DFT results

When the Ca_Lu defect in LaLuO3 (P3m1, #156) (1 in 6) is calculated with DFT-PBE, the lattice constant a is 3.787 Å, the cell parameter along the c axis is 6.003 Å, the average of the 4 shortest interatomic distances from the doping site is 2.327 Å and the relative change in mean atomic volume is 1.360 %.

When ZrSeTe (P3m1, #156) is calculated with PBE+D3(BJ), the lattice constant a is 3.801 Å, the cell parameter along the c axis is 6.345 Å, the density is 6.229 g/cm3, the mean NN distance is 2.750 Å and the average spacing between adjacent layers is 6.345 Å.

When the Ga_C defect in CaCdC2O6 (R-3, #148) (1 in 8) is calculated with DFT-PBEsol, the lattice constant a is 5.056 Å, the cell parameter along the c axis is 16.52 Å, the average of the 3 shortest interatomic distances from the doping site is 1.760 Å and the relative change in mean atomic volume is 3.018 %.

We ran DFT-PBEsol on KZn2BO3Cl2 (R32, #155) and found that its lattice constant a is 4.962 Å and its cell parameter along the c axis is 25.93 Å. In experiments on it, a = 4.962, c = 26.386 Å (293 K, X-ray diffraction).

When ordered Cd0.5Mg0.5S0.5Se0.5 (R3m, #160) is calculated with DFT-PBEsol, the lattice constant a is 4.153 Å, the cell parameter along the c axis is 20.36 Å, the density is 4.059 g/cm3, the mean NN distance is 2.520 Å and the smallest interatomic separation is 2.490 Å.

When the Mn_Li defect in LiInO2 (P4/nmm, #129) (under +1.5% of biaxial strain in the (001) plane (on the ordered crystal's own axes), 25% Mn) is calculated with PBE+D3(BJ), the lattice constant a is 3.374 Å, the cell parameter along the c axis is 8.542 Å, the average of the 4 shortest interatomic distances from the doping site is 1.972 Å and the relative change in mean atomic volume is 3.112 %.

When the O_N defect (next to 2 In and 4 Sc) in ordered Sc0.75In0.25N (Cmmm, #65) (1 in 16) is calculated with DFT (LDA), the lattice constant a is 6.302 Å, the lattice parameter b is 8.951 Å, the cell parameter along the c axis is 3.171 Å, the average of the 6 shortest interatomic distances from the doping site is 2.283 Å and the relative change in mean atomic volume is -0.264 %.

When rutile HfO2 (P42/mnm) is calculated with DFT-PBEsol, the lattice constant a is 4.830 Å and the cell parameter along the c axis is 3.210 Å.

We ran PBE+D3(BJ) on HfS3 (P21/m, #11) (under +1.5% of biaxial strain in the (001) plane) and found that its lattice constant a is 5.121 Å, its lattice parameter b is 3.626 Å and its cell parameter along the c axis is 8.802 Å. Experimentally, HfS3 (monoclinic ZrSe3-type, P21/m) has a = 5.114, b = 3.608, c = 8.974 Å (powder XRD, on the paper's own axes).

When the Ru_Fe defect (next to 8 Fe) in Fe9Co7 (Pm-3m, #221) (11.1% Ru) is calculated with DFT-PBEsol, the lattice constant a is 5.642 Å, the average of the 8 shortest interatomic distances from the doping site is 2.480 Å and the relative change in mean atomic volume is 2.155 %.

When As substituting for Si (site 8 of 9) in GeSi3 (P3m1) (1 in 36) is calculated with DFT-PBE, the lattice constant a is 3.929 Å, the cell parameter along the c axis is 19.13 Å, the average of the 4 shortest interatomic distances from the doping site is 2.468 Å and the relative change in mean atomic volume is 0.161 %.

We ran DFT-PBE on the Mn_Ni defect in CoNiSi4 (P4/mmm, #123) (1 in 4) and found that its lattice constant a is 3.805 Å, its cell parameter along the c axis is 5.409 Å, its average of the 8 shortest interatomic distances from the doping site is 2.331 Å and its relative change in mean atomic volume is 0.429 %.

We ran DFT-PBE on ScGaN2 (Pmmn) and found that its lattice constant a is 3.114 Å, its lattice parameter b is 4.490 Å, its cell parameter along the c axis is 6.116 Å, its density is 5.542 g/cm3, its mean NN distance is 2.154 Å and its smallest interatomic separation is 2.115 Å.

When the Al_Ga defect (site 3 of 4) in ordered GaP0.25As0.75 (P3m1, #156) (1 in 16) is calculated with DFT-PBE, the lattice constant a is 4.010 Å, the cell parameter along the c axis is 13.20 Å, the average of the 4 shortest interatomic distances from the doping site is 2.445 Å and the relative change in mean atomic volume is -0.014 %.

We ran PBE+D3(BJ) on the Ge_Sb defect in BiSbSeTe2 (R3m, #160) (25% Ge) and found that its lattice constant a is 4.200 Å, its cell parameter along the c axis is 29.60 Å, its average of the 6 shortest interatomic distances from the doping site is 2.983 Å and its relative change in mean atomic volume is -1.709 %.

We ran DFT (LDA) on TiTaGe2Si2 (F222) and found that its lattice constant a is 4.827 Å, its lattice parameter b is 8.334 Å, its cell parameter along the c axis is 8.670 Å, its density is 8.195 g/cm3, its mean NN distance is 2.564 Å and its smallest interatomic separation is 2.552 Å.

When the Zn_Pt defect (site 3 of 4) in NbMoPt4Si6 (Pm, #6) (1 in 8) is calculated with DFT-PBEsol, the lattice constant a is 5.462 Å, the lattice parameter b is 3.539 Å, the cell parameter along the c axis is 9.172 Å, the average of the 5 shortest interatomic distances from the doping site is 2.539 Å and the relative change in mean atomic volume is -0.098 %.

We ran DFT-PBE on Pb substituting for Ag in LiAgF2 (P3m1) (1 in 9) and found that its lattice constant a is 3.196 Å, its cell parameter along the c axis is 6.307 Å, its average of the 4 shortest interatomic distances from the doping site is 2.389 Å and its relative change in mean atomic volume is 3.930 %.

We ran DFT-r2SCAN on vanadium replacing Ti in C54 TiSi2 (12.5% V) and found that its lattice constant a is 4.754 Å, its lattice parameter b is 8.191 Å, its cell parameter along the c axis is 8.495 Å, its average of the 10 shortest interatomic distances from the doping site is 2.627 Å and its relative change in mean atomic volume is -1.495 %.

We ran PBE+D3(BJ) on the Sb_Se defect (site 2 of 3) in TiSSe (P3m1, #156) (8.33% Sb) and found that its lattice constant a is 3.415 Å, its cell parameter along the c axis is 17.20 Å, its average of the 3 shortest interatomic distances from the doping site is 2.850 Å and its relative change in mean atomic volume is -0.027 %.

When a freestanding sheet of GeBiSbTe4 is calculated with DFT-PBEsol, the lattice constant a is 4.218 Å and the thickness d from the bottommost to the topmost atom is 11.01 Å.

We ran DFT-PBE on a thin (010)-oriented layer of TiSi (about 8 Å thick) and found that its lattice constant a is 3.642 Å, its lattice parameter b is 3.800 Å, its mean NN distance is 2.633 Å and its thickness d from the bottommost to the topmost atom is 6.280 Å.

We ran DFT-PBE on ordered In0.5Ga0.5N (R3m, #160) and found that its lattice constant a is 3.394 Å and its cell parameter along the c axis is 16.73 Å.

When a thin (100)-oriented layer of TiNbO4 (about 13 Å thick ({110} on the underlying tetragonal axes)) is calculated with DFT-PBEsol, the lattice constant a is 2.952 Å, the lattice parameter b is 6.759 Å, the mean NN distance is 1.906 Å and the thickness d from the bottommost to the topmost atom is 12.78 Å.